monoclinic Ni₅Ge₃ (C2/c) was studied in DFT-r2SCAN, where its crystallographic density Dx equals 8.77 g/cm3, its energy relative to competing phases equals -3 meV atom⁻¹, its cohesion energy equals 4.63 eV/atom and its total density of states (TDOS) at EF equals 0.56 per eV per atom.
Zr5C4O (R-3m) was studied in DFT-r2SCAN, where its crystallographic density Dx equals 6.67 g/cm3, its energy relative to competing phases equals 49 meV atom⁻¹, its cohesion energy equals 7.57 eV/atom and its total density of states (TDOS) at EF equals 0.30 per eV per atom.
Ba2WO5 (Pnma) was studied in phonons at Γ and the response to a field (r²SCAN), where its effective polar optical phonon energy ħω_po equals 54 meV.
YGaO3 (R-3) was studied in DFT-r2SCAN, where its total magnetic moment per atom equals 0.00 μ_B/atom.
Within Boltzmann equation in r²SCAN+U, monoclinic Cu₃MgFe₂O₈ (C2/m) (temperature: 300, grain: 20) (remark: without scattering by electrons or spins) is found to have an orientation-averaged phonon thermal conductivity at T = 300 K from r²SCAN+U Boltzmann transport calculations of 16.38 W/mK, a lattice thermal conductivity along the least conductive direction at 300 K (BTE, r2SCAN+U) of 13.59 W/mK, a ratio of κph along the most conductive direction to that along the least conductive (300 K, Boltzmann equation, r²SCAN+U) of 1.32 and an average lattice thermal conductivity at 300 K for a grain size of 20 nm (r2SCAN+U) of 5.17 W/mK.
Within DFT-r2SCAN, tetragonal Lu₄HfN₄ (I4/m) is found to have a formation energy from the elements of -1.76 eV/atom.
the (110) tetragonal CsTlMnCl₄ surface (P4/nmm) was studied in r²SCAN+U, where its surface energy per unit area equals 0.20 J/m2.
tetragonal CaRuRhSi₂ (I4̄m2) was studied in r²SCAN, Reuss's bound at 300 K, where its r2SCAN Reuss-averaged bulk modulus at 300 K equals 118.4 GPa.
Within DFT-PBEsol, ThCr2Si2C (P4/mmm) is found to have a volume of 13.9 Å³ per atom.
rhombohedral Ca₃Nb₂O₈ (R3̄m) was studied in r²SCAN with the gap of HSE06, with independent particles, where its highest principal refractive index n_max (λ → ∞) equals 1.94 and its Wemple–DiDomenico oscillator energy equals 9.7 eV.
tetragonal ordered Cd₀.₅Zn₀.₅GeP₂ (I4̄) was studied in r²SCAN+rVV10, where its crystallographic density Dx equals 4.43 g/cm3, its energy relative to competing phases equals 12 meV atom⁻¹ and its cohesion energy equals 3.38 eV/atom.
Within DFT-r2SCAN, the (311̄) alpha-Fe₆Ga₅ surface is found to have a surface energy per unit area of 1.74 J/m2.
Within Boltzmann equation in r²SCAN, monoclinic BaZr₂O₅ (C2/m) is found to have a r2SCAN BTE coherent share of κ_lat at 300 K of 36.14 %, a ratio of κL in the most conductive direction to that in the least conductive at 300 K (Boltzmann transport, r²SCAN) of 1.89, a r2SCAN BTE phonon thermal conductivity κph in the direction of poorest heat conduction at 300 K of 1.25 W/mK, an average phonon broadening relative to mode frequency at 300 K from the BTE with the r2SCAN functional of 5.51 % and a κl,avg at T = 300 K (r²SCAN) of 1.77 W/mK.
CaNdCoO4 (I4mm) was studied in r²SCAN+U, where its bulk modulus equals 177 GPa.
Within DFT-HSE06, LiLuTeS (P3m1) (temperature: 300) is found to have a c-axis κl at T = 300 K obtained by solving the BTE at the HSE06 level of 3.52 W/mK.
Within r²SCAN+U, RaMgCrF7 (P21/c) is found to have a crystallographic density Dx of 5.39 g/cm3 and an energy relative to competing phases of 8 meV atom⁻¹.
Within DFT-PBEsol, tetragonal Sr₅Ge₂Bi (I4/mcm) (wavelength: 633, thickness: 10) is found to have an average 400–700 nm optical absorption per particle volume for a small spherical nanoparticle in water of 16.2 μm² per μm³, an average 700–1350 nm optical absorption per particle volume for a small spherical nanoparticle in water of 3.64 μm² per μm³ and a mean interband contribution to Im ε between 800 and 2500 nm of 9.4.
Within a fit to the RPA's screening (on r²SCAN's bands), tetragonal SrCdZn₂S₄ (I4̄2m) is found to have a range-separation parameter μ of 1.22 Å⁻¹.
Within Boltzmann equation in r²SCAN, orthorhombic K₂PdAs₂ (Cmcm) is found to have a r2SCAN BTE coherent share of κ_lat at 300 K of 12.98 %, a ratio of κL in the most conductive direction to that in the least conductive at 300 K (Boltzmann transport, r²SCAN) of 1.46, a r2SCAN BTE phonon thermal conductivity κph in the direction of poorest heat conduction at 300 K of 0.69 W/mK, an average phonon broadening relative to mode frequency at 300 K from the BTE with the r2SCAN functional of 4.89 % and a κl,avg at T = 300 K (r²SCAN) of 0.791 W/mK.
tetragonal ThScSn (I4/mmm) was studied in DFT-PBEsol, where its crystallographic density Dx equals 8.14 g/cm3, its energy relative to competing phases equals 58 meV atom⁻¹ and its total density of states (TDOS) at EF equals 1.53 per eV per atom.
the (111) cubic HoB₆ surface (Pm3̄m) was studied in DFT-r2SCAN, where its surface energy per unit area equals 1.40 J/m2.
Within r²SCAN+DMFT at 600 K with a fixed double counting, B20 MnSi (P213) is found to have an electronic contribution to the thermal conductivity at 600 K (DMFT) of 8.02 W/mK.
Within r²SCAN+rVV10, trigonal CaCu₂S₂ (P3̄m1) is found to have a crystallographic density Dx of 4.55 g/cm3, an energy relative to competing phases of 16 meV atom⁻¹ and a cohesion energy of 4.44 eV/atom.
Experimentally, CaTe (Fm-3m) has an optical gap of 4.1 eV and a density of 4.33 g/cm³ (B1). Within PBE0, rock-salt CaTe (Fm-3m) is found to have a calculated minimum vertical gap between the valence and conduction bands of 4.22 eV, a calculated energy gap including spin-orbit interaction of 2.68 eV, a crystallographic density Dx of 4.29 g/cm3 and an energy relative to competing phases of -965 meV atom⁻¹.
Within Boltzmann equation in r²SCAN+rVV10, HgGaSbTe (R3m) is found to have a r2SCAN BTE coherent share of κ_lat at 300 K of 4.06 % and an average phonon broadening relative to mode frequency at 300 K from the BTE with the r2SCAN functional of 4.52 %.
cubic Zn₃BeTe₄ (P4̄3m) was studied in DFT-HSE06, where its calculated band gap Eg equals 2.77 eV.
Within phonons at Γ and the response to a field (r²SCAN+rVV10), orthorhombic K₂PtSe₂ (Immm) is found to have a static permittivity entered in the AMSET transport calculation of 8.6 and an effective polar optical phonon energy ħω_po of 19 meV.
Within r²SCAN+rVV10, Sr3Mg4Ge4 (Immm) is found to have a crystallographic density Dx of 4.09 g/cm3, an energy relative to competing phases of 10 meV atom⁻¹, a cohesion energy of 3.26 eV/atom and a total density of states (TDOS) at EF of 0.10 per eV per atom.
monoclinic Gd2O3 (C2/m) was studied in DFT-r2SCAN (remark: the magnetic order is undecided), where its total magnetic moment per atom equals 0.00 μ_B/atom.
Within DFT-r2SCAN, orthorhombic Sr₂BeO₃ (Cmce) is found to have a crystallographic density Dx of 4.85 g/cm3, an energy relative to competing phases of 15 meV atom⁻¹ and a cohesion energy of 5.62 eV/atom.
monoclinic ordered AgGaSe₀.₅S₁.₅ (C2) was studied in G0W0 with spin-orbit coupling, where its calculated band gap Eg equals 2.10 eV.
orthorhombic Mn₃NiP₂ (Pmc2₁) was studied in DFT-r2SCAN, where its bulk modulus equals 98 GPa.